Computed values

When Ge<sub>4</sub>PdSc<sub>5</sub> in P4/mmm is calculated with PBEsol+DMFT, the largest lasting moment of a d shell in the paramagnet is 0.000 μB, the largest instantaneous moment of a d shell is 0.742 μB and the mass enhancement of the quasiparticles is 1.001.
When hexagonal potassium bismuthide in P6<sub>3</sub>/mmc is calculated with DFT (LDA), the lowest optical phonon at the zone centre (negative if imaginary) is 29.84 cm⁻¹.
We ran rVV10 on C52H46O4 in P-1 (at 2 GPa) and found that its lowest optical phonon at the zone centre (negative if imaginary) is 45.05 cm⁻¹.
We ran hybrid DFT (HSE06) on monoclinic Cu2GeS3 in Cc and found that its calculated smallest direct gap is 1.441 eV. As measured, it has a band gap of 1.65 eV (powder, 295 K, quantum-efficiency edge).
We ran DFT-PBEsol on Co<sub>4</sub>Ni<sub>3</sub>Ru in P2/m and found that its density is 9.817 g/cm³, its mean distance to the nearest neighbour is 2.437 Å, its lattice constant a is 4.343 Å, its lattice constant b is 2.466 Å, its lattice constant c is 8.206 Å and its β of the conventional cell is 99.25 °.
When Co<sub>3</sub>Pd in P-6m2 (lattice fixed to that of Co<sub>3</sub>Ni) is calculated with DFT-PBEsol, the orbital moment of the most magnetic element is 0.065 μB.
When CoN<sub>5</sub>Zr<sub>4</sub> in I4/m (spin-paired calculation) is calculated with hybrid DFT (HSE06), the calculated band gap is 0.00 eV.
We ran HLE17 on 2H-tungsten ditelluride (uniaxially strained by +0.75% along [11-20]) (remark: doubtful) and found that its onset of strong absorption (10 per μm) is 1.235 eV.
We ran hybrid DFT (HSE06) on platinum in Fm-3m (uniaxially strained by -1.2% along [001]) (remark: doubtful: the run may have ended in a false, metastable or unconverged electronic or spin state) and found that its density of states within about 0.2 eV of the Fermi level is 1.381 states/eV per atom and its mean Fermi velocity is 6.635 10⁵ m/s.
When Ge<sub>4</sub>Sc<sub>2</sub>Y in Immm is calculated with HISS+SOC, the density of states within about 0.2 eV of the Fermi level is 0.247 states/eV per atom.
We ran DFT (r2SCAN) on BiInS<sub>3</sub>Sb<sub>2</sub>Te<sub>3</sub> in Cm (Cm ordered phase, 100% dissimilar pairs) and found that its mean electron mass is 0.20 electron masses.
We ran HSE06@PBE on a sheet of HfSn2S6 (+4.8% biaxial strain in its plane) and found that its calculated smallest direct gap is 2.084 eV.